DFT results

When LaNiGa in #12 is calculated with PBEsol, the average volume per atom is 19.5 Å³/atom. Experimentally, LaNiGa (P21/c) has a volume of 20.64 Å³/atom (diffraction).